Computed values

* TaWMo2C4 in P3m1: r2SCAN meta-GGA a 2.940 Å, c-axis lattice parameter 11.36 Å
* La2OSe2 in Cmc21, (100) surface, 8.3 Å film: HSE06 hybrid DFT E_vac − E_VBM 4.97 eV
* InPO4 in I-4: HSE12s computed electronic band gap 5.61 eV [expt.: InPO4 (orthorhombic, Cmcm): band gap 4.5 eV]
* HfTi2Se (hafnium titanium selenide), (110) slab, slab thickness of about 10 Å, surface indexed in the ordered cell: DFT (PBEsol) average DOS within approximately ±0.2 eV of the Fermi level 0.823 states/eV per atom
* K2Na2ThO4 in C2/m, Rb substituting for K, 1 in 6: DD-RSH-CAM computed width of the largest electronic gap close to EF 5.290 eV, computed highest occupied to lowest unoccupied eigenvalue gap 5.290 eV
* Hf4MoGe3 in C2/c, Zn substituting for Ge (next to 2 Ge and 8 Hf), 1 in 12: optB88-vdW (remark: doubtful: it includes the strain energy of another functional's geometry) ΔE_sub 0.55 eV
* bcc Na: HSE06 hybrid DFT computed electronic band gap 0.00 eV [expt.: band gap 0 eV (bcc, a metal, no gap)]
* PdAuAg4 intermetallic in C2/m, (010)-oriented surface, film thickness 6.1 Å: HSE06 hybrid DFT (remark: doubtful) average DOS within approximately ±0.2 eV of the Fermi level 0.246 states/eV per atom
* Sc2Ni4GaGe3 in P-4m2, Sn substituting for Ga, 1 in 4: DFT (PBEsol) ΔE_sub 0.79 eV
* Mg2RhAu intermetallic in Fm-3m, (110)-oriented surface, film thickness 6.7 Å: HSE06 hybrid DFT average DOS within approximately ±0.2 eV of the Fermi level 0.352 states/eV per atom
* CoCl3 in R-3, sheet, 2 layers: r2SCAN+rVV10 computed electronic band gap 1.73 eV
* In2SSeTe, neutral vacancy on the In sublattice (V(In)) (5-fold site) in a sheet, pure-element reservoirs, 35-atom supercell: r2SCAN meta-GGA (remark: doubtful: the cells may differ in a second way, such as a distortion that only some of them made, so their differences needn't come from the stated change) formation enthalpy 1.56 eV
* Ag2CdSiS4 in I-42m, (100)-oriented surface, film thickness 8.3 Å: DFT-LDA computed electronic band gap 0.25 eV [expt.: bulk Ag2CdSiS4 (Pmn21): band gap 2.56 eV (powder, diffuse reflectance)]
* VTa4NbC6 in P3m1, neutral Ta vacancy (site 1 of 4), 48-atom cell: r2SCAN meta-GGA mean radial shift ⟨Δr⟩ of the defect's first neighbours (negative if inward) 0.036 Å, maximum host-atom displacement 0.168 Å
* CsClF6 in R-3: SevenNet-l3i5 (machine-learned potential) elastic stiffness c44 6.48 GPa, Poisson's ratio (Hill) 0.315, polycrystalline longitudinal sound velocity 2.438 km s⁻¹, S-wave velocity of the polycrystalline material 1.268 km s⁻¹, Debye temperature (elastic) 159.0 K
* Mg6ZnAl intermetallic in P-6m2, Ge substitutional on Al (Ge(Al)), substitution level 1/6: DFT (PBEsol) average DOS within approximately ±0.4 eV of the Fermi level 0.379 states/eV per atom
* Ta2MoWSi2C6 in Cm: BEEF-vdW average DOS within approximately ±0.4 eV of the Fermi level 0.412 states/eV per atom, ΔH_mix relative to TaMoSiC3 (P3m1) and TaWSiC3 (P3m1) -2.093 meV per atom
* ScIn in P4/mmm, neutral Sc-on-In antisite, 32-atom cell: TM average DOS within approximately ±0.4 eV of the Fermi level 0.935 states/eV per atom
* HfTaVC2 (hafnium tantalum vanadium carbide) in R3m, (11-20)-oriented surface, film thickness 6.2 Å: r2SCAN meta-GGA avg. NN distance rNN 2.052 Å, geometric slab thickness excluding atomic radii 4.826 Å, shortest interatomic distance 1.960 Å
* IrPt3Sb8 (iridium platinum antimonide) in R-3, neutral vacancy on the Pt sublattice (V(Pt)), supercell of 24 atoms: DFT (PBEsol) average DOS within approximately ±0.4 eV of the Fermi level 0.422 states/eV per atom
* MgW4Ir5 intermetallic in P4/mmm, (110)-oriented surface, film thickness 7.9 Å: vdW-DF2 WF 4.37 eV
* Ag5Cu4 intermetallic in Fmm2, (010)-oriented surface, film thickness 11.8 Å: r2SCAN meta-GGA WF 4.27 eV
* NaCl-type YP, Te substitutional on P (Te(P)), substitution level 1/16: DFT-LDA average DOS within approximately ±0.4 eV of the Fermi level 0.137 states/eV per atom
* TaMo8 intermetallic in I4/mmm: EAM (force field) bulk modulus 255 GPa